Calculated properties

cubic zirconium(IV) oxide / DFT-PBE / formation energy: -3.3 eV per atom [experimental value: ZrO2 (phase not stated): formation enthalpy = -259 kcal/mol, or -3.74 eV/atom (298 K)]
Cs3AcBr6 (R-3c) / r2SCAN+rVV10 / volume: 46 Å³ per atom
BeMnSiO4 (I212121) / r2SCAN+U / formation energy: -2.7 eV per atom
WMoF6 (R-3) / r2SCAN+U / density: 5.75 g/cm³ / energy above competing phases: -1 meV/atom
La3AuO6 (P2/m) / DFT (r2SCAN) / energy to give off O2: 2.06 eV per molecule / mass that the first step gives off as O2: 3.4 %
NaLi3SrP2 (R3m) / DFT (r2SCAN) / formation energy: -0.9 eV per atom
SrTc2P2 (I4/mmm) / DFT-PBE / volume: 19 Å³ per atom
iron(III) arsenate (FeAsO4) (P3121) / DFT-PBE / largest atomic moment: 3.56 μB / magnetisation: 0.00 T / lead of parallel spins over the best other order: -47 meV per magnetic atom [experimental value: FeAsO4 (P21/c): ordered moment = 4.01 μB (for Fe, 4.2 K, time-of-flight neutron powder diffraction)]
Fe5Co8Ga3 (Pm-3m) / DFT (r2SCAN) / formation energy: -0.2 eV per atom
Li3SmTl4 (P4/mmm) / DFT (r2SCAN) / density: 8.97 g/cm³ / states at Fermi level: 0.392 per eV per atom
Ca2CuOsO6 (P21/c) / DFT (r2SCAN) / net magnetic moment: 0.1 μB per atom
Eu2ZnH4Cl2 (C2) / DFT (r2SCAN) / net magnetic moment: 1.6 μB per atom
CuMnCl4 (P21/c) / r2SCAN+rVV10 / volume: 21 Å³ per atom
Sr2InIrO6 (C2/m) / DFT (r2SCAN) / net magnetic moment: 0.0 μB per atom
SrCaCu2P2 (P-3m1) / hybrid DFT (HSE06) / calculated band gap: 0.6 eV
TiVAs2 (P-3m1) / DFT-PBEsol / calculated band gap: 0.0 eV
SrLuCuTe3 (Cmcm) / hybrid DFT (HSE06) / calculated least direct gap: 1.58 eV / density: 6.69 g/cm³ / energy above competing phases: -15 meV/atom
Na2PbTiO4 (C2), no spin / DFT (r2SCAN) / density: 4.97 g/cm³
Co5Pt13Sn2 (Cmmm) / DFT-PBE / volume: 15 Å³ per atom
simple hexagonal Si (P6/mmm) / r2SCAN+rVV10 / net magnetic moment: 0.0 μB per atom
Fe2MnGa (Cmcm) / DFT (r2SCAN) / density: 7.67 g/cm³ / cohesive energy: 3.96 eV/atom / states at Fermi level: 0.55 per eV per atom
Ag3I2Br (I4/mmm) / r2SCAN+rVV10 / formation energy: -0.3 eV per atom
InN (F-43m) / r2SCAN+rVV10 / volume: 15 Å³ per atom [experimental value: InN (P63mc): volume = 15.39 Å³/atom (diffraction)]
Sr2Sc2S5 (Cmcm) / r2SCAN+rVV10 / calculated band gap: 1.6 eV